| Formula | Space group | System | Method | Remark | Highest optical phonon frequency at Γ [1/cm] | experiment |
|---|---|---|---|---|---|---|
| SnGeSi12 | R3m, #160 | - | PET-MAD-S 1.6 (machine-learned potential) | without LO-TO splitting | 500 | - |
| gamma-molybdenum monocarbide | P-6m2, #187 | - | DFT (PBE) | without LO-TO splitting | 591 | - |
| Na3Fe3PtO8 | R-3m, #166 | - | PET-OMat-S (machine-learned potential) | not the ground state; without LO-TO splitting | 547 | - |
| ordered Cd0.5Hg0.5Se | P3m1, #156 | under uniaxial strain of -2.4% in the [1-100] direction | DFT (PBE) | without LO-TO splitting | 170 | - |
| Al2NP | P3m1 | - | DFT (PBE) | without LO-TO splitting | 627 | - |
| ordered AlP0.25As0.5Sb0.25 | R3m, #160 | under uniaxial strain of -0.5% in the [0001] direction | r2SCAN meta-GGA | without LO-TO splitting | 435 | - |
| MgRh4O8 | R3m, #160 | - | MACE-MPA-0 (machine-learned potential) | without LO-TO splitting | 532 | - |
| ZrNbN2 | P-6m2, #187 | +4.5% [11-20] uniaxial strain, lateral dimensions fixed | PET-OMat-S (machine-learned potential) | without LO-TO splitting | 604 | - |
| TlGaP2 | R3m, #160 | - | MACE-MPA-0 (machine-learned potential) | without LO-TO splitting | 340 | - |
| dhcp aluminum | - | - | PET-OMat-S (machine-learned potential) | without LO-TO splitting | 302 | - |
| PdFe | R-3m, #166 | - | EAM (force field) | without LO-TO splitting | 245 | - |
| elpasolite Cs2NaBiF6 | Fm-3m | - | PET-MAD-S 1.6 (machine-learned potential) | without LO-TO splitting | 441 | - |
| ordered Sn0.5Ge0.5 | P63mc, #186 | - | DFT (PBE) | without LO-TO splitting | 222 | - |
| LaYLu2O6 | P4/mmm, #123 | - | DFT (PBEsol) | without LO-TO splitting | 793 | - |
| tetragonal magnesium fluoride | - | -3.6% biaxial strain parallel to (001) | PET-OMAD-S+D3(BJ) (machine-learned potential) | without LO-TO splitting | 565 | unstrained MgF2 (P42/mnm): highest zone-centre phonon = 515 cm⁻¹ (polarized Raman scattering at room temperature) |
| fluorite-type CoSi2 | Fm-3m | - | DFT (PBEsol) | without LO-TO splitting | 343 | - |
| TiTaO4 | P-4m2, #115 | - | MACE-MPA-0 (machine-learned potential) | without LO-TO splitting | 609 | - |
| molybdenum disulphide | - | two-dimensional crystal | DFT-LDA | without LO-TO splitting | 476 | - |
| Zn2SeTe | P3m1 | +3% shear strain between [11-20] and [1-100] | DFT (PBE) | without LO-TO splitting | 197 | - |
| TiCoMoAl | F-43m, #216 | - | PET-OMat-S (machine-learned potential) | without LO-TO splitting | 327 | - |
| SnCdZnO3 | P3m1, #156 | - | SevenNet-l3i5 (machine-learned potential) | without LO-TO splitting | 509 | - |
| ScGaZnO4 | R3m, #160 | in the InGaZnO4 lattice | DFT (PBEsol) | without LO-TO splitting | 613 | - |
| FeCu | I41/amd, #141 | - | MACE-MPA-0 (machine-learned potential) | without LO-TO splitting | 209 | - |
| ordered Ta0.5Nb0.5P | Imm2, #44 | (001) biaxial strain, ε∥ = +1.6%, ε⊥ = 0 | SevenNet-l3i5 (machine-learned potential) | without LO-TO splitting | 312 | - |
| LuTaO4 | Cmmm | - | SevenNet-0 (machine-learned potential) | without LO-TO splitting | 768 | - |
| aluminum antimonide | F-43m, #216 | - | PBE+D3(BJ) | without LO-TO splitting | 319 | highest zone-centre phonon = 319 cm⁻¹ (infrared reststrahlen reflectivity) |
| orthorhombic tridymite (silicon dioxide) | C2221, #20 | -2% biaxial strain parallel to (001) | DFT (PBE) | without LO-TO splitting | 1217 | unstrained SiO2 (P42/mnm): highest zone-centre phonon = 966.2 cm⁻¹ (Raman) |
| K2HgTiTe4 | I-42m | -4.5% biaxial strain in the (001) plane, other dimensions held | DFT (PBE) | without LO-TO splitting | 256 | - |
| Se2S | C2 | -3% biaxial strain in the (001) plane, other dimensions held | PBE+D3(BJ) | without LO-TO splitting | 302 | - |
| SiSn | Pmma | - | WC | without LO-TO splitting | 410 | - |
| ordered In0.5Ga0.5Te | I222, #23 | -3% biaxial strain parallel to (001) | PET-MAD-S 1.6 (machine-learned potential) | without LO-TO splitting | 213 | - |
| niobium diselenide | R-3m, #166 | - | rev-vdW-DF2 | without LO-TO splitting | 302 | - |